We ran MACE-MPA-0+D3(BJ) (machine-learned potential) on Hf3PtS3Se5 in P3m1 and found that its lowest optical-branch frequency at the BZ center (negative for an imaginary mode) is 13.09 1/cm. We ran r2SCAN+D4 on rocksalt AgCl in Fm-3m, #225 (remark: without LO-TO splitting) and found that its top zone-centre optical mode is 122 1/cm. When AgCl (Fm-3m) is measured, the highest zone-centre phonon is 119 cm⁻¹ (25 K, far-infrared reflection). We ran HSE06 hybrid DFT on hexagonal ScTlS2 in P63/mmc, #194 (+1.8% shear strain between [0001] and [1-100]) and found that its calculated lowest direct band-gap energy E_dir is 2.680 eV. We ran DFT (PBEsol) on Ni2Zn2BiAs in P4mm and found that its D(E) averaged from about 0.2 eV below to about 0.2 eV above E_F is 0.436 states/eV per atom. We ran LAK on tetragonal Sr2InTaO6 in I4/m, #87 (remark: doubtful: it includes the strain energy of another functional's geometry) and found that its heat of formation is -3.1 eV atom⁻¹. We ran DFT (PBE) on MgZn3O4 in Pmm2 and found that its cell length a is 3.277 Å, its lattice parameter b is 6.537 Å, its lattice constant c is 4.605 Å, its calculated density is 4.788 g/cm3, its average distance from each atom to its closest neighbor is 1.994 Å and its minimum distance from O to its nearest neighbors is 1.980 Å. When orthorhombic NiB in Pnma, #62 is calculated with TPSS, the calculated electronic band gap is 0.0 eV. Experiment gives NiB (Cmcm) a band gap of 0 eV (metallic, no gap). We ran PBE+U on monoclinic CoTeO4 in P21/c, #14 and found that its maximum site-projected spin moment is 2.720 μ_B.